{"compound": "TiSSe", "system": "sheet", "method": "WC", "remark": "doubtful", "work function [eV]": 5.39}
{"compound": "Mg4GeSiO8", "space_group": "P3m1", "method": "rigid-ion Morse (force field)", "V/N [Å3/atom]": 11.1}
{"compound": "monoclinic niobium(IV) telluride", "method": "optB86b-vdW", "density of states N(E) averaged over approximately E_F ± 0.2 eV [states/eV per atom]": 0.418}
{"compound": "wurtzite gallium monoarsenide", "space_group": "P63mc", "method": "WC", "calculated energy gap [eV]": 0.35, "measured": "GaAs (cubic, F-43m): band gap 1.42 eV (direct)"}
{"compound": "naquite (iron monosilicide)", "method": "SevenNet-l3i5 (machine-learned potential)", "G_VRH [GPa]": 68.77, "Hill-averaged Young's modulus [GPa]": 183.8, "C11 [GPa]": 250.1, "C12 [GPa]": 155.9, "C44 [GPa]": 88.60, "Voigt-Reuss-Hill Poisson ratio ν_VRH": 0.336, "measured": "shear modulus 116.5 GPa (ultrasonic interferometry with synchrotron X-rays), Young's modulus 312 GPa (polycrystal, 273 K, flexural resonance), C11 316.7 GPa (single crystal, 300 K), C12 105.8 GPa (single crystal, 6.5 K, ultrasonic pulse-echo), C44 139.2 GPa (single crystal, 6.5 K, ultrasonic pulse-echo)"}
{"compound": "ordered Ta0.5Nb0.5P", "space_group": "Cm", "method": "DFT (PBE)", "density of states N(E) averaged over approximately E_F ± 0.4 eV [states/eV per atom]": 0.517}
{"compound": "Sb2SeTe2", "system": "sheet, strained +1.5% along both in-plane axes", "method": "r2SCAN meta-GGA", "directional harmonic mean hole mass ⟨1/m_h*⟩⁻¹ [mₑ]": 0.630}
{"compound": "ZnPtAs2", "space_group": "R3m", "method": "DFT (PBEsol)", "calculated energy gap [eV]": 0.00}
{"compound": "Li8SnO6 (octalithium stannate)", "space_group": "P63cm", "method": "MACE-MPA-0+D3(BJ) (machine-learned potential)", "formation energy per atom [eV per atom]": -2.03}
{"compound": "Na2CaZrO4", "space_group": "P1", "method": "MACE-MPA-0+D3(BJ) (machine-learned potential)", "V/N [Å3/atom]": 13.0}
{"compound": "ordered Hf0.5Zr1.5Au3In3", "space_group": "I-42m", "system": "biaxially strained by -2.4% in the (001) plane, cell otherwise fixed", "method": "DFT (PBE)", "average nearest-neighbor distance ⟨d_NN⟩ [angstrom]": 2.968, "minimum distance from In to its nearest neighbors [angstrom]": 2.962, "first-shell In bond distance (max.) [angstrom]": 3.082}
{"compound": "HfSiO4 (hafnium(IV) silicate)", "space_group": "I-4m2", "method": "r2SCAN meta-GGA", "remark": "doubtful", "directional harmonic mean hole mass ⟨1/m_h*⟩⁻¹ [mₑ]": 5.545}
{"compound": "ordered In0.5Sc0.5N", "space_group": "P3m1", "method": "DFT (PBEsol)", "formation energy per atom [eV per atom]": -0.89}
{"compound": "Sc3Al2BN6", "space_group": "Cm", "method": "DFT (PBEsol)", "formation energy per atom [eV per atom]": -1.35}
{"compound": "cotunnite-type magnesium dihydride", "method": "PET-OMat-S (machine-learned potential)", "V/N [Å3/atom]": 8.3, "measured": "MgH2 (P42/mnm): volume 10.27 Å³/atom (diffraction)"}
{"compound": "ordered PtSe1.5S0.5", "system": "sheet", "method": "PET-MAD-S 1.6 (machine-learned potential)", "formation energy per atom [eV per atom]": -0.44}